First-principles data

Formula  Space group  Case  Theory  Remark  Result  measured
rhombohedral Rb7InBr4F4  R3m, No. 160  -  r2SCAN  -  density 3.77 g/cm³; energy above competing phases 98 meV/atom; cohesive energy 3.26 eV/atom  -
trigonal Hf2Ti4HgC4Cl3(0001) slab  P-3m1, No. 164  -  r2SCAN  -  adsorption energy of whole H2O in r2SCAN -0.67 eV  -
orthorhombic Pd4SnSb3(100) slab  Imm2, No. 44  -  r2SCAN  -  work function 4.70 eV  -
triclinic GdLu7Mo12O48  P1, No. 1  -  HSE06  -  calculated band gap 5.00 eV  -
HoZnPO  P63mc  -  r2SCAN  -  formation energy -2.10 eV/atom  -
In2Ge2O7  Fd-3m  (331) surface  r2SCAN+rVV10  may be polar  surface energy 1.79 J/m2  -
monoclinic Bi5InO6(NO3)4F2  P2, No. 3  -  optB86b-vdW  -  volume 13.0 Å³/atom  -
tetragonal Ba8O7(O2)  I4/mmm, No. 139  -  r2SCAN  -  calculated band gap 2.59 eV  -
triclinic Ba7LaMnNb15O48  P1, No. 1  -  r2SCAN  the magnetic order is undecided  largest atomic moment 2.42 μB; magnetisation 0.04 T; lead of parallel spins over the best other order 0.0 meV per magnetic atom  -
orthorhombic BeSi4O9  Ccc2, No. 37  -  HSE06 with spin-orbit coupling where it matters, at 300 K  -  density-of-states mass of the electrons in HSE06 0.52 mₑ  -
CaCu3  R-3m  (0001) surface  r2SCAN  -  surface energy 0.89 J/m2  -
monoclinic GeSiS3  Pc, No. 7  -  r2SCAN+rVV10  -  volume 24.2 Å³/atom  -
SrPb4Bi5Cu5O10Se5  P4/n  -  r2SCAN+rVV10  -  magnetic moment 0.00 μB/atom  -
hexagonal lithium niobite  P-6m2, No. 187  -  HSE06  -  calculated least direct gap 2.23 eV; calculated band gap with spin-orbit coupling 2.16 eV  -
HfWC2  R-3m  -  r2SCAN  -  volume 11.3 Å³/atom  -
monoclinic SrY9Ga2S8  P2/m, No. 10  -  PBEsol  -  volume 21.7 Å³/atom  -
tetragonal PdPtSe2(120) slab  P42/m, No. 84  -  r2SCAN  -  surface energy 0.82 J/m2  -
trigonal ZnHfN2  P3m1, No. 156  -  TASK  -  calculated excess of the least direct gap over the band gap in TASK 0.43 eV  -
IrZnGa2  P42/mnm  -  HSE06  -  volume 17.6 Å³/atom  -
tetragonal KAgHgGeS4  I-4, No. 82  -  DD-RSH-CAM with spin-orbit coupling  -  calculated band gap 1.82 eV  -
triclinic BaPt2O4  P-1, No. 2  -  r2SCAN  -  largest atomic moment 0.23 μB; magnetisation 0.01 T; size of the spin polarisation at Fermi level 24 %; lead of parallel spins over the best other order -7 meV per magnetic atom  -
trigonal InGaSbAs  P3m1, No. 156  start: HSE06  GW (G₀W₀@HSE06)  -  calculated band gap 0.57 eV  -
Ta3CdP2S2  P63/mmc  (0001) surface  r2SCAN  -  surface energy 0.25 J/m2  -
wurtzite aluminum phosphide  -  H_i center  r2SCAN+rVV10, against HSE06's band edges  -  defect's donor level, below the conduction-band bottom 1.40 eV; defect's acceptor level, above the valence-band top 1.27 eV; defect's deepest level, from the nearer band edge 1.27 eV; formation energy of interstitial H⁺ at the valence-band top 0.94 eV  -
monoclinic SrLaZnSbO6  Pc, No. 7  -  r2SCAN  -  magnetic moment 0.00 μB/atom  -
rhombohedral NiAl2GeO6  R3, No. 146  -  r2SCAN+U  the magnetic order is undecided  lead of parallel spins over the best other order 0.0 meV per magnetic atom  -
orthorhombic CsGaTi2O6(010) slab  Immm, No. 71  -  r2SCAN+rVV10  -  semilocal ionisation energy 3.42 eV; semilocal electron affinity -0.08 eV  -
T′-phase lanthanum cuprate  -  -  r2SCAN  -  volume 14.4 Å³/atom  La2CuO4 (Cmce): volume 13.63 Å³/atom (diffraction)
cubic CsInRu(CN)6  F-43m, No. 216  -  r2SCAN  -  magnetic moment 0.00 μB/atom  -
A15 V3Sb(211) slab  Pm-3n, No. 223  -  PBEsol  -  surface energy 2.30 J/m2  -
Be2SnSiP4  I-4  -  r2SCAN+rVV10  -  formation energy -0.36 eV/atom  -
Ag2CrO2  P-3m1  -  r2SCAN  -  bulk modulus 141 GPa  -